Computed values

BaYFe2O5 (P4/mmm)
functional: r²SCAN
remark: not the ground state
ΔEf: -2.52 eV per atom

As2S7 (P-1)
functional: r2SCAN+D3(BJ)
ΔEf: -0.03 eV per atom

BaSn3S4 (Cmmm)
functional: r²SCAN
ΔEf: -0.86 eV per atom

Mn3Pt5 (P2/m)
functional: SevenNet-0 (machine-learned potential)
ΔEf: -0.32 eV per atom

Ru9Ni (P-6m2)
functional: BEEF-vdW
ΔEf: 0.03 eV per atom

CsCl-type LaSb (Pm-3m)
functional: RPA@r2SCAN
ΔEf: -1.04 eV per atom
measured: LaSb (Fm-3m): formation enthalpy -261.1 kJ/mol (300 K, direct-reaction isoperibol calorimetry)

Mn2Pb (P-62m)
functional: SCAN+rVV10
remark: doubtful: it includes the strain energy of another functional's geometry
ΔEf: 0.34 eV per atom

Cd5Zn2STe6 (Cm)
functional: GGA-PBEsol
ΔEf: -0.40 eV per atom

V3S5Se (P3m1)
functional: r2SCAN+D3(BJ)
ΔEf: -1.05 eV per atom

Mg4In3Cd (P4/mmm)
functional: MS1
ΔEf: -0.16 eV per atom

HfZrNb2Ga2 (P4/nmm)
functional: MS2
remark: doubtful: it includes the strain energy of another functional's geometry
ΔEf: -0.46 eV per atom

SrRh2O6 (P-31m)
functional: r²SCAN
ΔEf: -1.36 eV per atom